Experiment gives CdTe (F-43m) a static permittivity of 10.2 (zincblende, 300 K). With r²SCAN0, we obtain for zinc-blende CdTe [F-43m] a static dielectric constant of 9.7.
As measured, ErPt2 (Fd-3m) has a = 7.575 Å (diffraction). With r²SCAN+rVV10, we obtain for C15 ErPt2 a lattice constant a of 7.569 Å.
As measured, GaF3 (R-3c) has a volume of 11.77 Å³/atom (293 K, diffraction). With HSE06+D3, we obtain for rhombohedral GaF3 a volume of 11.6 Å³ per atom.
With G₀W₀@HSE06, we obtain for Ruddlesden-Popper Ba2ZrS4 (at the r2SCAN+rVV10 geometry) a computed band gap of 1.87 eV.
As measured, HgCl (I4/mmm) has a band gap of 3.5 eV. Calculations on calomel (HgCl) (at the r2SCAN+rVV10 geometry) with PBE0 yield a computed band gap of 3.99 eV.
Calculations on Bi2Hg3S2Cl8 [C2/m] with HSE yield a formation energy of -0.80 eV per atom.
With HSE, we obtain for ScF3 [Pm-3m] a computed least direct gap of 9.30 eV.
Experimentally, Bi2Te3 (R-3m) has a smallest direct gap of 0.18 eV. Calculations on alpha-Bi2Te3 with SCAN yield a computed least direct gap of 0.58 eV.
With r²SCANh, we obtain for γ-tungsten oxide (W18O49) a net magnetic moment of 0.01 μB per atom.
When NbC (Fm-3m) is measured, the Debye temperature is 742 K (from elastic constants, per gram-atom basis, average or preferred value). Calculations on rock-salt NbC [Fm-3m] with optB88-vdW yield a longitudinal speed of sound of 8.62 km/s, a transverse speed of sound of 5.14 km/s and a Debye temperature of 750 K.
When PtAl (P213) is measured, a = 4.866 Å (FeSi type). Calculations on B20 PtAl [P213] with BLYP yield a lattice constant a of 4.986 Å.
As measured, KClO4 (Pnma) has a = 8.82 Å (oP24, on the paper's own axes). Calculations on barite-type KClO4 with revPBE yield a lattice constant a of 9.626 Å, a lattice constant b of 5.954 Å and a lattice constant c of 7.737 Å.
With GGA-PBEsol, we obtain for YAu3 [Pmmn] a formation energy of -0.73 eV per atom.
As measured, Rb2S (Fm-3m) has a = 7.65 Å (antifluorite). With GGA-PBE, we obtain for antifluorite Rb2S [Fm-3m] a lattice constant a of 7.834 Å.
As measured, H3PO4 (P21/c) has a volume of 8.77 Å³/atom (295 K, diffraction). With HSE, we obtain for H3PO4 [P21/c] a volume of 10.9 Å³ per atom.
As measured, Cs2W3O9(TeO3) (P63) has a volume of 16.03 Å³/atom (296 K, diffraction). Calculations on Cs2W3O9(TeO3) [P63] with PBE+U yield a volume of 17.1 Å³ per atom.